{"formula": "SiGe", "sg": "I-4m2", "case": "+3% uniaxial strain along [110], other dimensions held", "experiment": "Si0.5Ge0.5 (diamond-type random alloy, Fd-3m): highest zone-centre phonon = 490 cm⁻¹ (film, 300 K, Raman scattering)", "xc": "MACE-MPA-0 (machine-learned potential)", "remark": "without LO-TO splitting", "highest optical phonon frequency at Γ [cm^-1]": 397}
{"formula": "Pb₇S₄Se₃", "sg": "R-3m", "case": "R-3m-ordered, unlike-pair fraction 14%", "xc": "AM05", "energy relative to the R-3m ordering with 29% unlike pairs [meV atom⁻¹]": -0.024}
{"formula": "SrMnCO2", "sg": "Pmmm", "case": "+2% uniaxial strain along [100], other dimensions held", "xc": "PBE", "electronic density of states near the Fermi level (within about 0.4 eV) [states/eV per atom]": 0.318, "max. atomic spin moment ms [μ_B]": 1.907}
{"formula": "LiAgO", "sg": "F-43m", "xc": "r2SCAN", "min. optical phonon freq. at Γ (imag. as negative) [cm^-1]": 101.3}
{"formula": "Pd₃CoSe₂Te₂", "sg": "P3m1", "xc": "MACE-MPA-0 (machine-learned potential)", "C11 [GPa]": 118.3, "C12 [GPa]": 93.45, "C13 [GPa]": 77.46, "C33 [GPa]": 129.5, "C44 [GPa]": -1.24}
{"formula": "SnSi5C6", "sg": "Cm", "case": "+0.75% uniaxial strain along [001]", "xc": "PBE", "cell length a [angstrom]": 16.53, "cell length b [angstrom]": 3.164, "unit-cell edge length c [angstrom]": 5.249, "ρ [g/cm^3]": 4.008, "⟨dNN⟩ [angstrom]": 1.912, "minimum distance from C to its nearest neighbors [angstrom]": 1.839}
{"formula": "SnSiGe2", "sg": "P3m1", "case": "+1.2% uniaxial strain along [11-20]", "xc": "PET-MAD-S 1.6+D3(BJ) (machine-learned potential)", "mean atomic volume [Å³/atom]": 25}
{"formula": "SnGeS₂", "sg": "Cm", "case": "biaxially strained by +0.75% in the (001) plane", "xc": "LDA", "out-of-plane strain ε⊥ for the (001) orientation [%]": -0.660}
{"formula": "Mn2As", "sg": "P4/nmm", "case": "-2.4% uniaxial strain along [110]", "experiment": "unstrained Mn2As (Cu2Sb (C38) type, P4/nmm): ordered moment = 3.5 μB (for Mn, 298 K, B site, neutron diffraction)", "xc": "LDA", "electronic density of states near the Fermi level (within about 0.2 eV) [states/eV per atom]": 0.569, "spin polarization near EF [%]": -43.26, "max. atomic spin moment ms [μ_B]": 3.018}
{"formula": "Ta₃VN₄O₄", "sg": "Cm", "xc": "PET-OMat-S (machine-learned potential)", "min. optical phonon freq. at Γ (imag. as negative) [cm^-1]": 12.03}
{"formula": "GaAlN₂", "sg": "P3m1", "case": "uniaxial ε_[1-100] = +2%, ε⊥ = 0", "xc": "HSE06@PBE", "calculated energy band gap [eV]": 3.7}
{"formula": "TaRuRhCo", "sg": "Pmmm", "case": "-1.5% uniaxial strain along [010]", "xc": "PET-OMat-S (machine-learned potential)", "strain energy per atom [meV atom⁻¹]": 2.158, "uniaxial stress (tension positive) [GPa]": -3.197}
{"formula": "TiSi₃O₈", "sg": "C2/m", "xc": "PBEsol", "min. optical phonon freq. at Γ (imag. as negative) [cm^-1]": 123.8, "average ε∞": 4.585, "static refractive index n(0) averaged over directions": 2.141}
{"formula": "WO₂", "sg": "R3m", "xc": "GW (G0W0 from PBE)", "calculated Eg^dir [eV]": 2.334}
{"formula": "WSnSe₄", "sg": "P-6m2", "case": "biaxially strained by +2.4% in the (0001) plane", "xc": "LAK", "calculated energy band gap [eV]": 0.0}
{"formula": "TiSiC₂", "sg": "R3m", "case": "in the NbSiC₂ lattice", "xc": "PBEsol", "⟨dNN⟩ [angstrom]": 1.961, "⟨dNN⟩ (Ti site, 4-fold coordination) [angstrom]": 2.047}
{"formula": "Ga₂InP₂As", "sg": "Imm2", "xc": "GFN1-xTB (tight binding)", "mean atomic volume [Å³/atom]": 24}
{"formula": "Si₃CO₈", "sg": "C2/m", "case": "under an applied pressure of 4 GPa", "xc": "HSE06@PBE", "calculated energy band gap [eV]": 5.2}
{"formula": "K₂SnGeCl₆", "sg": "P4/mmm", "case": "under an applied pressure of 2 GPa", "xc": "PET-OMAD-S (machine-learned potential)", "mean atomic volume [Å³/atom]": 28}
{"formula": "InAl₂GaAs₃Sb", "sg": "P1", "case": "P1-ordered, unlike-pair fraction 58%", "xc": "PBEsol", "remark": "doubtful: it relaxed to a cell whose proportions differ from the given one's by over 8%", "energy relative to the Cm ordering with 54% unlike pairs [meV atom⁻¹]": 0.423}
{"formula": "HfPtS₄", "sg": "P2/m", "xc": "GW (G0W0 from PBE)", "calculated Eg^dir [eV]": 1.775}
{"formula": "Mn₂OSeI₂", "sg": "Pmm2", "xc": "LDA", "formation enthalpy [eV per atom]": -0.8}
{"formula": "BiSb₃Te₆", "sg": "Cm", "case": "(100)-plane biaxial strain: +2.4%, cell clamped out of plane", "experiment": "unstrained BiSb3Te6 (alloy, R-3m): band gap = 0.17 eV (FTIR absorption edge)", "xc": "PBE+D3(BJ)", "calculated energy band gap [eV]": 0.0}
{"formula": "Al₂SbP", "sg": "Ima2", "xc": "MACE-MPA-0 (machine-learned potential)", "formation enthalpy [eV per atom]": -0.3}
{"formula": "SnSiO₄", "sg": "P2", "case": "(001)-plane biaxial strain: +2%, cell clamped out of plane", "xc": "rigid-ion Morse (force field)", "strain energy per atom [meV atom⁻¹]": 1.150, "average in-plane normal stress (+ tensile, − compressive) [GPa]": 0.535}
{"formula": "B₄N₃P", "sg": "P-6m2", "xc": "LDA", "calculated Eg^dir [eV]": 0.345}
{"formula": "Pt₇FeNi₈", "sg": "Fmmm", "xc": "r2SCAN+rVV10", "remark": "doubtful: it includes the strain energy of another functional's geometry", "formation enthalpy [eV per atom]": -0.1}
{"formula": "CsLi₃S₂", "sg": "P-3m1", "case": "(0001)-plane biaxial strain: +2%, cell clamped out of plane", "xc": "r2SCAN+SOC", "calculated Eg^dir [eV]": 3.234}
{"formula": "Cd₅ZnS₆", "sg": "P3m1", "case": "biaxially strained by +0.5% in the (0001) plane", "xc": "Stillinger-Weber (force field)", "strain energy per atom [meV atom⁻¹]": 0.556, "average in-plane normal stress (+ tensile, − compressive) [GPa]": 0.727}
{"formula": "Nb₂VSi₆", "sg": "C222", "xc": "PBEsol", "formation enthalpy [eV per atom]": -0.6}
{"formula": "MnPtCo₆", "sg": "P4/mmm", "xc": "PBEsol", "remark": "not the ground state", "mean atomic volume [Å³/atom]": 11}
{"formula": "LaTiO₃", "sg": "P3m1", "xc": "PBEsol", "remark": "doubtful: it includes the strain energy of another functional's geometry", "formation enthalpy [eV per atom]": -2.9}